Computed values

Experiment gives bulk HgTe (F-43m) a band gap of 0 eV (a semimetal, at an unstated temperature). At the HSE06@PBE level, cinnabar-type HgTe (10$\bar{1}$0) (14.3 Å thick) shows a theoretical minimum direct band gap of 0.824 eV.
According to DFT (PBEsol), AlGa$_{4}$PAs$_{4}$ (space group Imm2, orthorhombic) has a volume of 22.2 Å3/atom.
According to r2SCAN meta-GGA, Au at the Ni position (Au$_{Ni}$) (site 2 of 2) in delta-Ni$_{2}$Si (x_Au = 12.5%) has a D(E) averaged from about 0.4 eV below to about 0.4 eV above E$_{F}$ of 0.404 states/eV per atom.
At the HSE06 hybrid DFT level, neutral Te on the Se site (Te$_{Se}$) (next to 1 Mo and 2 W) in Mo$_{3}$WSe$_{2}$Te$_{6}$ (space group Pm, monoclinic) (simulation box of 24 atoms) shows a theoretical largest gap near E$_{F}$ of 1.182 eV and a theoretical energy gap between occupied and unoccupied states of 1.182 eV.
According to PBE+D3(BJ), a 2D form of PtSeTe (space group P3m1, trigonal) (3-layer slab) has a nearest-neighbor distance averaged over all atoms of 2.605 Å, a distance between the outermost atomic planes of 12.62 Å and a mean interlayer spacing ⟨d⟩ of 4.966 Å.
Experimentally, SnBaO3 (Pm-3m) has a shear modulus of 99.9 GPa (cubic, ceramic), a Young's modulus of 244 GPa (cubic, ceramic, 298 K, about 95% dense) and a Poisson's ratio of 0.221 (polycrystal, 95% dense, ultrasonic pulse-echo). According to DFT (PBE), cubic SnBaO$_{3}$ (space group Pm$\bar{3}$m, cubic) has a polycrystalline shear modulus in the Voigt-Reuss-Hill approximation of 88.44 GPa, a Young's modulus (Voigt–Reuss–Hill average) of 217.5 GPa, a C$_{11}$ of 250.4 GPa, a C$_{12}$ of 75.73 GPa, a C$_{44}$ of 89.18 GPa and a Poisson's ratio (Voigt–Reuss–Hill average) of 0.229.
According to DFT (PBEsol), a neutral O interstitial in BaSrNb2O6 (space group Fm-3m) (30-atom cell, from the pure elements) has a formation energy E$_{f}$ of -1.80 eV.
According to DFT (PBEsol), Al at the Mg position (Al$_{Mg}$) in Mg$_{2}$SrSb$_{2}$ (space group P$\bar{3}$m1, trigonal) (1/12 substitution) (remark: doubtful) has a cell spin magnetic moment of 0.241 μB and a maximum site-projected spin moment of 0.005 μB.
According to RPBE, a (100)-oriented slab of Ni$_{2}$GeSi (~9 Å thick) has a work function Φ of 4.47 eV.
At the PBE0@PBE level, AlNO$_{4}$ (1 0 0) (space group I$\bar{4}$, tetragonal) (9.2 Å thick) shows a CBM depth below vacuum of 3.60 eV.
At the DFT (PBEsol) level, the (11-20) surface of AuAlTe2 (space group P3m1) (4.4 Å film) shows a CBM depth below vacuum of 3.66 eV.
At the DFT-LDA level, CrLi$_{2}$O$_{3}$ (0 1 0) (space group Cc, monoclinic) (4.2 Å thick) shows a valence band maximum below the vacuum level of 3.33 eV.
At the r2SCAN+rVV10 level, Al$_{2}$CO (11$\bar{2}$0) (space group P$\bar{6}$m2, hexagonal) (8.6 Å thick) (remark: doubtful: it includes the strain energy of another functional's geometry) shows a surface energy γ of 1.58 J/m2.
At the SCAN level, a 2D form of WSSe (space group P$\bar{3}$m1, trigonal) (1L) (remark: doubtful) shows a valence band maximum below the vacuum level of 5.23 eV.
According to PBE+D3(BJ), a 2D form of HfSSe (space group P3m1, trigonal) (4-layer slab) (remark: doubtful) has a valence band maximum below the vacuum level of 5.73 eV.
According to DFT (PBE), Sb at the Te position (Sb$_{Te}$) (site 3 of 3) in Te$_{5}$Se (space group P2, monoclinic) (1/20 substitution) (remark: doubtful) has an energy of substitution of 0.08 eV.
According to DFT (PBE), MnP-type PdGe (0 1 0) (7.1 Å thick) (remark: doubtful: it includes the strain energy of another functional's geometry) has a surface energy γ of 1.11 J/m2.
According to DFT (PBEsol), Ga$_{4}$AsSb$_{3}$ (space group Cm, monoclinic) has a volume of 27.0 Å3/atom.
According to PET-OMat-S (machine-learned potential), rock salt SrTe has a volume of 38.0 Å3/atom.
According to HSE06 hybrid DFT, TiHfO$_{4}$ (1 0 0) (space group I$\bar{4}$m2, tetragonal) (7.8 Å thick) has a theoretical minimum direct band gap of 4.844 eV.
At the r2SCAN+D3(BJ)-ATM level, a (10$\bar{1}$0)-oriented slab of In$_{5}$Mg (film thickness ca. 10 Å, Miller–Bravais indices {11-20} in the underlying hexagonal lattice) shows a work function Φ of 4.12 eV.
Experimentally, AlN (P63mc) has an ionisation energy of 9.5 eV (air-exposed epitaxial film, unchanged after sputter and anneal, synchrotron ARUPS). At the r2SCAN meta-GGA level, the (110) surface of AlN (space group F-43m) (15.5 Å film) shows a valence band maximum below the vacuum level of 5.84 eV.
At the r2SCAN meta-GGA level, SnSi$_{5}$C$_{6}$ (space group Pm, monoclinic) shows an E$_{form}$ of -0.10 eV/atom.
At the WC level, NiCoGeSi (1 0 0) (space group P2$_{1}$, monoclinic) (9.1 Å thick) shows a D(E) averaged from about 0.2 eV below to about 0.2 eV above E$_{F}$ of 0.540 states/eV per atom.